Crystal	Symmetry	Case	observed	Theory	Result
tetragonal Ru7Cu	No. 123	-	-	PET-OMat-S (machine-learned potential)	average volume per atom 14.0 Å³ per atom
FeB-type titanium monosilicide	-	-2.4% uniaxial strain along [010]	-	DFT (PBE)	DOS near E_F (about ±0.2 eV) 0.342 states/eV per atom; elastic strain energy 5.948 meV/atom; axial stress under uniaxial loading (tensile positive) -5.010 GPa
anti-Ruddlesden-Popper Ca4Sb2O	No. 139	-	-	PBE+D3	m_e* 0.22 m0
MgCd2ZnS4	P3m1	+0.5% biaxial strain in the (0001) plane	-	DFT (PBEsol)	average volume per atom 22.9 Å³ per atom
trigonal Li3Cu5	No. 156	-	-	DFT (PBE)	average volume per atom 12.9 Å³ per atom
Cu3In5	Pm	-	-	DFT (PBEsol)	unit-cell parameter a 5.895 Å; b lattice parameter 3.330 Å; c 8.157 Å; density 8.044 g/cm³; average distance from each atom to its closest neighbor 2.628 Å; conventional unit cell angle β 99.62 degrees
NaNbO3	R3m	-	NaNbO3 (Pbcm): band gap 3.4 eV (approximate typical value)	GW (G0W0@LDA)	calculated band gap 3.82 eV
AlPS4	P-42c	+1% biaxial strain in the (001) plane	unstrained AlPS4 (P222): volume 23.99 Å³/atom (diffraction)	PET-MAD-S 1.6+D3(BJ) (machine-learned potential)	average volume per atom 24.4 Å³ per atom
tetragonal NaCsSe	No. 129	-	-	B3LYP	calculated band gap 2.64 eV
tetragonal LuPb2AsO6	No. 123	at 15 GPa	-	DFT (r2SCAN)	unit-cell parameter a 4.037 Å; c 7.616 Å; density 10.17 g/cm³; average distance from each atom to its closest neighbor 2.062 Å; shortest O–neighbor distance in the first coordination shell 1.685 Å; longest O bond length in the first coordination shell 2.018 Å
monoclinic Nb3Mo4	No. 12	-	-	DFT (PBE)	heat of formation -0.12 eV atom⁻¹
hexagonal KCaCO3F	No. 187	-2.4% biaxial strain in the (0001) plane	-	DFT (PBEsol)	elastic strain energy 7.842 meV/atom; average in-plane stress (tensile positive) -3.542 GPa
Ca3NSb	Pm-3m	-	-	DFT (PBE)	calculated minimum direct energy gap 0.456 eV
rhombohedral YFe3	No. 166	+0.8% biaxial strain in the (0001) plane	unstrained YFe3 (R-3m): saturation moment per atom 1.25 μB	DFT (PBE)	net spin moment 1.41 μ_B/atom
BaZrS3	P63/mmc	-	-	DFT (PBEsol)	average volume per atom 24.9 Å³ per atom
α-trisilicon tetranitride	-	-1.5% uniaxial strain along [0001]	Si3N4 (amorphous): electron mass 0.5 m_e (film, approximate value)	PW91	m_e* 0.67 m0